crystal & symmetry & system & method & result & expt. \\
\hline
titanium (Ti) & R-3m & - & r²SCAN-L & atomic volume 17 Å³ per atom & Ti (P63/mmc): volume 17.64 Å³/atom (diffraction) \\
Ca2LuAgTe4 & P2/m & - & r2SCAN meta-GGA & aggregate shear-wave velocity V_S 1.982 km s⁻¹; Debye temperature from elastic wave velocities 210.8 K & - \\
TiBi & P213 & - & PET-OMAD-S (machine-learned potential) & bulk modulus B_0 90 GPa & - \\
Ba2Sc2O5 & P4/mmm & at 3 GPa & MS2 & CBM effective mass 0.71 m0 & - \\